Simulation summary

According to BEEF-vdW, on RPBE's structures, Ta4MoC4(001) (I4/m) has a ΔE_ads of H* (DFT, BEEF-vdW) of -0.30 eV.
At the r²SCAN+rVV10 level, the (141) surface of AgBi3 (Imm2) shows a γ_surf of 0.5 J/m².
According to r2SCAN, Pd3Au13(010) (C2/m) has a γ_surf of 1.2 J/m².
When Ag2Te (P21/c) is measured, the bulk modulus is 66.48 GPa (monoclinic beta-Ag2Te, powder, 300 K, high-pressure XRD). According to r²SCAN+rVV10, beta-disilver telluride (P2_1/c) has a bulk modulus B of 66 GPa.
According to r2SCAN, Th2Au2In (P4/mbm) has a calculated E_gap of 0.0 eV.
According to PBEsol, Zr4AlC2 (Cmcm) has a bulk modulus B of 154 GPa.
According to r2SCAN, Na16Pt7ZrH16F64 (C2/m) has a net magnetization of 0.0 Bohr magnetons per atom.
According to HSE06, Mg2Ge3O8 (P4_332) has a calculated E_gap of 5.3 eV.
At the r2SCAN level, Fe6SiB2 (Immm) shows a net magnetization of 1.5 Bohr magnetons per atom.
According to band alignment (HSE06, as a correction to r²SCAN+rVV10), the (100) surface of ZrSiO4 (I41/amd) has a HSE06 barrier height min(Φe, Φh) from TiO2 (rutile) of 0.67 eV, an energy barrier for hole transfer from rutile-phase TiO2 calculated with HSE06 of 0.67 eV and a CBO with respect to rutile TiO2 (HSE06, lowest-energy surface) of 2.43 eV.
At the HSE06 level, In10Si2O19 (Cmc2_1) shows a calculated E_gap of 2.5 eV.
At the r²SCAN, with the LDA for the positron, unrelaxed level, Ba2Ga3Ge (Fmmm) (vacancy: Ga2) shows a positron lifetime with Ga2 missing of 267 ps.
At the r2SCAN level, the (017) surface of Y3Ni4P4 (Immm) shows a molecular NH3 adsorption energy (DFT, r2SCAN) of -1.09 eV.
At the r2SCAN level, Zr12Nb4C16N (R3m) (no spin) shows an E_form of -0.8 eV atom⁻¹.
At the HSE06 level, Mo3Zn3N (Fd-3m) shows a calculated E_gap of 0.0 eV.
Measurements on Ti3AlC2 (P63/mmc) find a shear modulus of 124 GPa and a Young's modulus of 260 GPa (polycrystal, nanoindentation). According to PBEsol, α-titanium aluminium carbide 312 has a shear modulus μ of 135 GPa and a Young's modulus of 320 GPa.
At the r²SCAN+rVV10 level, Pt2Te3 (R-3m) shows a minimum site-exchange energy of two unlike atoms of 2.46 eV.
At the r²SCAN+rVV10 level, Ba4ZrAs4 (P-43n) shows a net magnetization of 0.0 Bohr magnetons per atom.
At the r2SCAN level, the N_i defect in YZr3N4 (Pm-3m) shows an E_bind (single N interstitial) of -2.12 eV, a change in cell volume induced by one extra nitrogen atom of 14.1 Å^3 and a M_tot(host cell + one N atom) − M_tot(host cell) of 0.00 μ_B.
At the r²SCAN+rVV10 level, La4Al2O (I4/mmm) shows a net magnetization of 0.0 Bohr magnetons per atom.
At the r²SCAN, against HSE06's band edges level, the O_i defect in enargite-type copper selenophosphate shows an acceptor transition level relative to the valence band maximum of 0.67 eV and a depth ΔE of the deepest defect level from the closer of Ec and Ev of 0.40 eV.
According to r²SCAN+rVV10, Hg2C (Pn-3m) has an E_form of 0.8 eV atom⁻¹.
According to r2SCAN, NiTi4V7O28 (R3) has an average volume per atom of 16 Å3/atom.
According to r2SCAN, CdBeSi2N4 (I-4) has an E_form of -0.9 eV atom⁻¹.